DFT results

Formula; Symmetry; Case; measured; Functional; Remark; Result
cubic lanthanum aluminum oxide; -; -2% (001) biaxial strain; unstrained LaAlO3 (perovskite, R-3c): band gap 5.6 eV; optB86b-vdW; -; calculated min. direct gap 3.410 eV
AlBNAs; P-6m2, hexagonal; +0.5% (0001) biaxial strain; -; PBE+D3; -; average electron effective mass 0.25 m_e
SiP2O7; P63/m; started as P63; SiP2O7 (P21/c): volume 11.01 Å³/atom (diffraction); MACE-MPA-0+D3(BJ) (machine-learned potential); -; atomic volume 11.7 Å³ per atom
Ti3C2Si; P6_3/mmc, hexagonal; (0001) biaxial strain, ε_∥ = +1.6%, ε_⊥ = 0; -; CHGNet 0.3.0 (machine-learned potential); -; "strain-induced change in total energy 7.275 meV/atom; avg. in-plane stress (+ = tension) 5.815 GPa"
HfTaPd2Si4; Pm, monoclinic; -1% (100) biaxial strain; -; TPSS; -; density of states within about 0.2 eV of the Fermi energy 0.331 states/eV per atom
TiWO5; Cc, monoclinic; +0.8% (100) biaxial strain; -; GGA-PBE; -; "reciprocal of the direction-averaged inverse hole effective mass 3.314 m_e; strain-induced change in total energy 0.807 meV/atom; avg. in-plane stress (+ = tension) 1.720 GPa"
tungsten disulphide (WS2); -; free-standing 2D crystal, uniaxial ΔL/L_0 = +3.2% along the in-plane direction orthogonal to a shortest lattice vector; -; GGA-PBEsol; -; calculated min. direct gap 1.741 eV
rutile stannic oxide; -; +0.75% strain applied along the [001] axis; unstrained SnO2 (rutile, P42/mnm): highest zone-centre phonon 782 cm⁻¹ (single crystal, B2g, Raman active); rigid-ion Morse (force field); without LO-TO splitting; ω_max(Γ) 856 cm⁻¹
Mo3NbS8; Pmm2; -; -; vdW-DF-C09; -; heat of formation -1.30 eV/atom
Tb4CoZn4Ge6; Cmc2_1, orthorhombic; -; -; GGA-PBE; -; heat of formation -0.46 eV/atom
β-trisilicon tetranitride; -; +0.75% (0001) biaxial strain; Si3N4 (amorphous): electron mass 0.5 m_e (film, approximate value); GFN1-xTB (tight binding); -; average electron effective mass 1.24 m_e
HfNbCSi; R3m, rhombohedral; -; -; optB88-vdW; -; atomic volume 15.0 Å³ per atom
Sn4S5Se3; Cm, monoclinic; -1% (001) biaxial strain; -; GGA-PBEsol; -; atomic volume 24.0 Å³ per atom
rock-salt KBr; Fm-3m; at 4 GPa; KBr (Fm-3m) at ambient pressure: band gap 7.4 eV; HSE; -; calculated bandgap 5.95 eV
Ni3Sb; Pm-3m, cubic; -; -; GGA-PBEsol; -; lowest zone-center optical phonon frequency (negative if imaginary) 166.1 cm⁻¹
CdMnTe2; Cm, monoclinic; +1.2% strain applied along the [010] axis; -; GGA-PBEsol; -; "maximum site-projected spin moment 4.118 Bohr magnetons; strain-induced change in total energy 0.522 meV/atom; uniaxial stress (+ tensile, − compressive) 0.450 GPa"
Sc4In3YN8; Pm, monoclinic; -0.8% (001) biaxial strain; -; r²SCAN; -; calculated min. direct gap 1.359 eV
HfGe5N8; R-3m, rhombohedral; -; -; rev-vdW-DF2; -; average electron effective mass 0.13 m_e
Nb5Mn5Si6; P31m, trigonal; P = 4 GPa; -; r²SCAN; -; "density of states within about 0.4 eV of the Fermi energy 0.534 states/eV per atom; spin polarization around the Fermi energy -5.38 %; maximum site-projected spin moment 3.508 Bohr magnetons"
NbMnSi2; Pmn2_1, orthorhombic; -; -; GGA-PBEsol; -; atomic volume 13.3 Å³ per atom
BaZrAu4Al4; P4mm, tetragonal; -; -; r²SCAN; -; calculated bandgap 0.00 eV
Ga5Al3N8; P3m1; +1% uniaxial strain along [1-100]; -; GGA-PBEsol; -; "reciprocal of the direction-averaged inverse hole effective mass 0.676 m_e; strain-induced change in total energy 0.990 meV/atom; uniaxial stress (+ tensile, − compressive) 2.998 GPa"
ZrTiCo2Bi2; P-4m2; -; -; r²SCAN; -; heat of formation -0.34 eV/atom
HgZnSe2; P6_3mc, hexagonal; -; -; Stillinger-Weber (force field); without LO-TO splitting; ω_max(Γ) 317 cm⁻¹
AgH4GaO4; P2/m, monoclinic; P = 3 GPa; -; PBE+D3(BJ); -; "largest O–ligand distance in the first coordination shell 0.980 Å; relative volume change -6.679 %"
YSc3Al2N6; C2, monoclinic; +2% (001) biaxial strain; -; GGA-PBE; -; "largest N–ligand distance in the first coordination shell 2.370 Å; relative change in the (001) interplanar spacing -0.810 %"
BaNdV2O5; P4/mmm, tetragonal; -; -; PET-OMat-S (machine-learned potential); -; bulk modulus B_0 130 GPa
ilmenite TiFeO3; R-3; +3% biaxial strain in the (0001) plane; "unstrained TiFeO3 (R-3): density 4.72 g/cm³; unstrained TiFeO3 (ilmenite, R-3): a = 5.093, c = 14.055 Å"; GGA-PBE; -; "a 5.243 Å; cell parameter along the c axis 13.67 Å; ρ 4.643 g cm⁻³; ⟨d_NN⟩ 1.965 Å; minimum first-shell distance around Ti 1.934 Å; largest Ti–ligand distance in the first coordination shell 2.115 Å"
GaAlN2; F-43m, cubic; -; -; GGA-PBEsol; doubtful: it includes the strain energy of another functional's geometry; configurational energy (P-4m2 ordering taken as zero) 3.470 meV/atom
HgTe; P3221; +1% biaxial strain in the (0001) plane; -; r²SCAN; -; lowest zone-center optical phonon frequency (negative if imaginary) 21.87 cm⁻¹
YScAlN3; P3m1, trigonal; -; -; GGA-PBE; doubtful; low-frequency dielectric constant 44.0
TaNb2WO8; Cmm2, orthorhombic; -; -; GGA-PBEsol; -; calculated bandgap 0.00 eV